Simulation summary

[MACE-MPA-0+D3(BJ) (machine-learned potential)] As2Ga3Sb (Imm2): lowest optical phonon at the zone centre (negative if imaginary) = 61.27 cm⁻¹
[RPBE] lead hafnium hydride (PbHfH6) (C2/m): volume = 9 Å³/atom
[optB88-vdW] barium zirconium ruthenium oxide (Ba2ZrRuO6) (Fm-3m) (remark: doubtful: it includes the strain energy of another functional's geometry): formation energy = -3.0 eV/atom
[GGA-PBE] rubidium vanadium sulfide (Rb4VS4) (P-43m), (110) plane strained biaxially by -1%: density of states within about 0.2 eV of the Fermi level = 0.581 states/eV per atom, spin polarisation near the Fermi level = 100 %, largest spin moment on one atom = 0.956 μB, energy relative to the unstrained cell = 0.581 meV/atom, mean in-plane stress, positive in tension = -0.251 GPa
[B3LYP] HfTiO4 (P-421m): theoretical band gap = 4.0 eV; vs lab value: HfTiO4 (orthorhombic, Pbcn): optical gap = 3.42 eV (nanostructure, nanocrystalline sputtered film, allowed indirect transition, optical transmission)
[GGA-PBEsol] cesium vanadium sulfide (Cs4V2S5) (Cm), ε_biax = -2.4% in the (010) plane, all other strains zero: net magnetic moment = 0.4 μB/atom
[r²SCAN] rubidium cadmium vanadium oxide (RbCd4VO7) (P6_3mc): net magnetic moment = 0.0 μB/atom
[GFN1-xTB (tight binding)] rock-salt silver iodide, (001) plane strained biaxially by -0.8%: volume = 29 Å³/atom; vs lab value: unstrained AgI (P6mm): volume = 34.45 Å³/atom (diffraction)
[GGA-PBE] high quartz (silica), uniaxial strain ε = +3% along [1-100]: energy relative to the unstrained cell = 4.966 meV/atom, uniaxial stress, positive in tension = 3.961 GPa
[DFT-LDA] PtNi2 intermetallic (I4/mmm): net magnetic moment = 0.5 μB/atom
[PET-MAD-S 1.6+D3(BJ) (machine-learned potential)] BiS2Sb3Te4 (Cm), uniaxial strain ε = +0.8% along [100]: energy relative to the unstrained cell = 0.163 meV/atom, uniaxial stress, positive in tension = 0.214 GPa
[AM05] Hf2Ti7 intermetallic (Amm2), uniaxial strain ε = +2% along [100]: theoretical band gap = 0.0 eV
[GGA-PBE] Ba2F2Fe2OS2 (I4/mmm): net magnetic moment = 0.8 μB/atom
[r²SCAN] NbC (niobium carbide) (P6_3/mmc): formation energy = -0.6 eV/atom; vs lab value: NbC (Fm-3m): formation enthalpy = -0.7198 eV/atom (298 K)
[rSCAN] cobalt nickel silicide (CoNiSi4) (I4_1/amd), uniaxial strain ε = +1.6% along [110]: density of states within about 0.4 eV of the Fermi level = 0.184 states/eV per atom
[GGA-PBEsol] sodium tin arsenide (NaSn2As2) (R-3m), uniaxial strain ε = +2.4% along [1-100]: volume = 26 Å³/atom; vs lab value: unstrained NaSn2As2 (R-3m): volume = 25.55 Å³/atom (diffraction)
[GGA-PBE] B3GaP4 (P-43m) (remark: without LO-TO splitting): highest zone-center phonon frequency = 698 cm-1
[PET-OMat-S (machine-learned potential)] B3C3Ce (R3m): formation energy = -0.1 eV/atom
[revPBE] BaSrTi2Se6 (P4/mmm), at 4 GPa (remark: doubtful): density of states within about 0.2 eV of the Fermi level = 0.307 states/eV per atom
[GGA-PBEsol] NiRu intermetallic (R-3m), (0001) plane strained biaxially by +2.4%: density of states within about 0.2 eV of the Fermi level = 1.482 states/eV per atom, mean Fermi velocity = 3.068 10⁵ m/s, energy relative to the unstrained cell = 23.70 meV/atom, mean in-plane stress, positive in tension = 12.72 GPa
[PBE+U] barium iron fluoride (BaFe2F8) (I422): largest spin moment on one atom = 4.400 μB
[GGA-PBE] ordered Ga1.5In0.5O3 (R3): elastic constant C13 = 103.5 GPa, elastic constant C33 = 272.5 GPa, elastic constant C44 = 62.13 GPa, Poisson's ratio (Hill average) = 0.318, longitudinal speed of sound in a polycrystal = 6.566 km/s, transverse speed of sound in a polycrystal = 3.396 km/s
[GGA-PBE] SrPbTi2O6 (P4/mmm), +1.5% biaxial strain in the (001) plane: energy relative to the unstrained cell = 5.237 meV/atom, mean in-plane stress, positive in tension = 4.582 GPa
[PET-OMAD-S (machine-learned potential)] cubic strontium titanate (Pm-3m), (001) plane strained biaxially by -2%: energy relative to the unstrained cell = 11.58 meV/atom, mean in-plane stress, positive in tension = -8.244 GPa